Formula	Space group	Theory	E_f [eV/atom]	lab value
w-BN	P63mc	PET-OMat-S (machine-learned potential)	-1.25	formation enthalpy -263.2 kJ/mol (powder, 298.15 K, fluorine bomb calorimetry)